Formula	Space group	System	Method	Remark	Result	experimental value
Sr3CaRh8	Cm	neutral Rh-site vacancy (VRh) (site 2 of 4), 36-site supercell, all Δμ = 0 relative to the elemental phases	DFT-PBEsol	-	formation energy E_f 1.11 eV	-
ZrInSn	Cmcm	neutral In vacancy, 36-atom cell	DFT-r2SCAN	-	D(E) averaged from about 0.4 eV below to about 0.4 eV above E_F 0.460 states/eV per atom	-
ScZrCoSi2	C2/m	-	HSEsol	-	D(E) averaged from about 0.2 eV below to about 0.2 eV above E_F 0.308 states/eV per atom	-
MnGeO3	C2/c	-	MACE-MPA-0 (machine-learned potential)	not the ground state	volume per atom 12.5 Å³/atom	MnGeO3 (Pbca): volume = 12.07 Å³/atom (diffraction)
TiV3	Cmcm	(110)-oriented surface, 9.9 Å thick film	MEAM (force field)	-	surface energy 2.89 J m-2	-
Ti3Ni3GeSi2	P-62m	(10-10)-oriented surface, 10.5 Å thick film	DFT (LDA)	doubtful: it includes the strain energy of another functional's geometry	surface energy 3.01 J m-2	-
potassium tetraiodoaurate(III) (KAuI4)	P21/c	(001)-oriented surface, 13.5 Å thick film	DFT-PBEsol	-	surface energy 0.12 J m-2	-
Rb2WF4Cl2	C2/m	(010) surface, 12.3 Å film	r2SCAN+SOC	doubtful: it includes the strain energy of another functional's geometry	surface energy 0.33 J m-2	-
Co6SiGe3	Cm	-	MACE-MPA-0 (machine-learned potential)	-	bulk modulus B 177 GPa	-
Zr2In	C2/m	-	v2-sregTM	-	D(E) averaged from about 0.2 eV below to about 0.2 eV above E_F 0.641 states/eV per atom	-
Li3Ba2NbN4	C2/c	(001) surface, 9.6 Å film	DFT-HSE06	-	nearest-neighbor distance averaged over all atoms 2.085 Å; film thickness measured between the outermost atomic centers 8.339 Å; smallest interatomic separation 1.851 Å	-
SrMgZn2Si2	P-3m1	(11-20)-oriented surface, 6.3 Å thick film	DFT-PBEsol	-	computed band gap 0.00 eV	-
Bi2Si3O9	P63/m	Ru-for-Bi substitution (RuBi), on 1 of 4 sublattice sites	optPBE-vdW	-	cell spin magnetic moment 0.999 μB; maximum local spin moment 0.787 μB	-
Ga4Al4Te3SeS4	P3m1	-	HSE06+D3	-	formation energy referenced to the P3m1 phases of GaAlTeS and GaAlSeS 1.228 meV per atom	-
Ga5PAs4	Imm2	(100)-oriented surface, 7.9 Å thick film	SevenNet-0 (machine-learned potential)	-	surface energy 0.57 J m-2	-
Ag2Cu2Al3	R3m	neutral Cu vacancy (next to 6 Al and 6 Cu), 28-atom cell, from the pure elements	MS-PBEl	doubtful: it includes the strain energy of another functional's geometry	formation energy E_f 0.96 eV	-
NbNiSi	Pnma	-	DFT-HSE06	-	D(E) averaged from about 0.4 eV below to about 0.4 eV above E_F 0.415 states/eV per atom	-
InSb	P4/nmm	-	DFT-PBEsol	-	computed band gap 0.00 eV	InSb (sphalerite, F-43m): band gap = 0.18 eV (at Γ)
Ca2CdI6	P-31m	neutral Ca-site vacancy (VCa), 27-site supercell, all Δμ = 0 relative to the elemental phases	r2SCAN+D3(BJ)	-	formation energy E_f 7.17 eV	-
TaMoN	P4/nmm	Li-for-Mo substitution (LiMo), on 1 of 8 sublattice sites	DFT-r2SCAN	-	length of lattice vector a 3.068 Å; lattice constant c 7.788 Å; mean nearest-neighbor distance d_NN of the dopant site 2.058 Å; change in average atomic volume -0.919 %	-
Sc5Ru4Rh	P4/mmm	(110)-oriented surface, 6.7 Å thick film	DFT-PBEsol	-	surface energy 2.12 J m-2	-
ZnAl5S8	F-43m	Se substituting for S (next to 3 Al and 1 Zn), 1 in 32	DFT (LDA)	doubtful	D(E) averaged from about 0.4 eV below to about 0.4 eV above E_F 0.159 states/eV per atom	-
Ti5Ga11	P4mm	Nb-for-Ti substitution (NbTi) (site 5 of 5), doped with 10% niobium	DFT-PBEsol	-	D(E) averaged from about 0.4 eV below to about 0.4 eV above E_F 0.395 states/eV per atom	-
CaRhP	P213	-	r2SCAN+SOC	-	D(E) averaged from about 0.4 eV below to about 0.4 eV above E_F 0.284 states/eV per atom	-
NbNi2Si2	I4/mmm	Co-for-Ni substitution (CoNi), on 1 of 10 sublattice sites	vdW-DF-cx	doubtful: it includes the strain energy of another functional's geometry	substitution energy E_sub 0.17 eV	-
RhSnTe	P21/c	(100)-oriented surface, 11.8 Å thick film	DFT-r2SCAN	-	surface energy 0.70 J m-2	-
copper germanium telluride (Cu2GeTe3)	Cm	Pd-for-Cu substitution (PdCu), on 1 of 10 sublattice sites	DFT-HSE06	doubtful: it includes the strain energy of another functional's geometry	substitution energy E_sub 0.20 eV	-
Zr2TeSe3	Pmn21	-	PET-OMAD-S+D3(BJ) (machine-learned potential)	-	bulk modulus B 40 GPa	-
tungsten(IV) selenide (WSe2)	P-6m2	neutral W-site vacancy (VW) (site 2 of 3), supercell of 36 atoms, under selenium-rich conditions	MACE-MPA-0 (machine-learned potential)	doubtful: it includes the strain energy of another functional's geometry	formation energy E_f 1.35 eV	-
G-phase MnAl12	-	Zn-for-Al substitution (ZnAl), on 1 of 24 sublattice sites	DFT-r2SCAN	-	D(E) averaged from about 0.4 eV below to about 0.4 eV above E_F 0.293 states/eV per atom	-
SrCa2As2	P-3m1	-	DFT-r2SCAN	-	computed largest E_g near the Fermi energy 1.911 eV; computed ε(lowest unoccupied) − ε(highest occupied) 1.911 eV	-
Na2PtS2	Immm	(010)-oriented surface, 13.2 Å thick film	DFT-HSE06	-	computed minimum vertical band gap 2.160 eV	-